| Compound | Symmetry | System | Theory | Remark | Result | observed |
|---|---|---|---|---|---|---|
| YCuZnIn2 | I4mm | - | r2SCAN | - | electronic density of states near the Fermi level (within about 0.2 eV) 0.385 states/eV per atom | - |
| orthorhombic Sc₂PSe | Pmmn | biaxially strained by +0.75% in the (001) plane | HSE12 | - | electronic density of states near the Fermi level (within about 0.2 eV) 0.240 states/eV per atom; ΔE vs. the undeformed cell 1.462 meV per atom; mean in-plane stress σ∥ (positive = tensile) 1.557 GPa | - |
| rhombohedral Al₃CuCo₃ | R3m | +3% uniaxial deformation along [0001], cell otherwise fixed | HSE06 | - | electronic density of states near the Fermi level (within about 0.2 eV) 0.334 states/eV per atom; near-EF spin polarization -25.56 %; maximum local spin moment 2.092 μB | - |
| Ti5VSn2O2 | Amm2 | - | r2SCAN | - | electronic density of states near the Fermi level (within about 0.2 eV) 0.646 states/eV per atom | - |
| Fe2MnNi5 | Pmmm | - | r2SCAN | - | electronic density of states near the Fermi level (within about 0.2 eV) 0.615 states/eV per atom; near-EF spin polarization -50.79 %; maximum local spin moment 3.541 μB | - |
| tetragonal Co₅Al₄ | I4/mmm | - | optB88-vdW | - | electronic density of states near the Fermi level (within about 0.2 eV) 1.054 states/eV per atom; near-EF spin polarization -50.75 %; maximum local spin moment 1.152 μB | - |
| trigonal Bi₂ZnAuLa | P3m1 | - | MS1 | doubtful: the average over energy may be far from the value at the Fermi level itself, and can even change the other way | electronic density of states near the Fermi level (within about 0.2 eV) 0.054 states/eV per atom | - |
| monoclinic Cu₃Ag₅ | P2/m | - | r2SCAN | - | electronic density of states near the Fermi level (within about 0.2 eV) 0.298 states/eV per atom | - |
| tetragonal NiRh | I4₁/amd | - | PBEsol | - | electronic density of states near the Fermi level (within about 0.2 eV) 1.614 states/eV per atom; average Fermi velocity 2.579 10⁵ m/s | - |
| Sc3Al | Pm-3m | on the lattice of Sc3Sn | vdW-DF2 | - | electronic density of states near the Fermi level (within about 0.2 eV) 1.663 states/eV per atom; average Fermi velocity 1.961 10⁵ m/s; polycrystalline shear modulus in the Voigt-Reuss-Hill approximation 31.68 GPa; Young's modulus (Voigt–Reuss–Hill average) 77.32 GPa; elastic modulus C11 80.63 GPa; elastic modulus C12 28.82 GPa | - |
| orthorhombic Pt₂Zr | Immm | - | HSE06 | - | electronic density of states near the Fermi level (within about 0.2 eV) 0.408 states/eV per atom; average Fermi velocity 4.874 10⁵ m/s | - |
| orthorhombic Zn₂MgSeTe₂ | Immm | - | HSE06 | - | electronic density of states near the Fermi level (within about 0.2 eV) 0.125 states/eV per atom | - |
| monoclinic iron monosilicide (FeSi) | P2₁/c | uniaxial [100] strain of +1.6% | PBEsol+SOC | - | electronic density of states near the Fermi level (within about 0.2 eV) 0.868 states/eV per atom; maximum local spin moment 0.868 μB; largest single-atom μ_orb (magnitude) 0.026 μB | - |
| RbLiO6 | C2/m | - | PBEsol | - | electronic density of states near the Fermi level (within about 0.2 eV) 1.341 states/eV per atom | - |
| tetragonal AgNi₅Se | P4/mmm | with the lattice vectors of Pd₅AgSe | r2SCAN | - | electronic density of states near the Fermi level (within about 0.2 eV) 1.566 states/eV per atom | - |
| tetragonal AlCu₆Ni | P4/mmm | - | r²SCAN+rVV10 | - | electronic density of states near the Fermi level (within about 0.2 eV) 0.402 states/eV per atom | - |
| trigonal Mo₂TiS₂Se₄ | P3m1 | -3% uniaxial deformation along [1-100], cell otherwise fixed | HSE06+D3(BJ) | - | electronic density of states near the Fermi level (within about 0.2 eV) 0.101 states/eV per atom | - |
| trigonal PdBaPO₆ | P312 | - | PBEsol | doubtful: the average over energy may be far from the value at the Fermi level itself, and can even change the other way | electronic density of states near the Fermi level (within about 0.2 eV) 0.565 states/eV per atom | - |
| monoclinic SnSeTe | C2/m | biaxially strained by +1% in the (100) plane | r2SCAN | doubtful: the average over energy may be far from the value at the Fermi level itself, and can even change the other way | electronic density of states near the Fermi level (within about 0.2 eV) 0.383 states/eV per atom | - |
| monoclinic Sc₆CN₂ | C2/m | - | r2SCAN | - | electronic density of states near the Fermi level (within about 0.2 eV) 0.578 states/eV per atom; polycrystalline shear modulus in the Voigt-Reuss-Hill approximation 60.76 GPa; Young's modulus (Voigt–Reuss–Hill average) 151.7 GPa; Poisson's ratio (Voigt–Reuss–Hill average) 0.249; longitudinal sound speed in the polycrystalline material 7.235 km/s; aggregate shear-wave velocity VS 4.184 km/s | - |
| MgPd6Ga | P4/mmm | - | TASK | - | electronic density of states near the Fermi level (within about 0.2 eV) 0.852 states/eV per atom | - |
| tetragonal Al₄CoPt₅ | P4/mmm | - | PBEsol | - | electronic density of states near the Fermi level (within about 0.2 eV) 0.711 states/eV per atom; near-EF spin polarization -44.87 %; maximum local spin moment 1.812 μB | - |
| L10 iron platinum | - | - | LDA | - | electronic density of states near the Fermi level (within about 0.2 eV) 0.730 states/eV per atom; average Fermi velocity 4.595 10⁵ m/s; near-EF spin polarization -14.91 %; maximum local spin moment 2.666 μB | ordered moment 2.8 μB (for Fe, by neutron diffraction, on a bulk sample) |
| orthorhombic NbTi₃CN₂ | Imm2 | with the lattice vectors of Hf₃NbCN₂ | LDA | - | electronic density of states near the Fermi level (within about 0.2 eV) 0.640 states/eV per atom | - |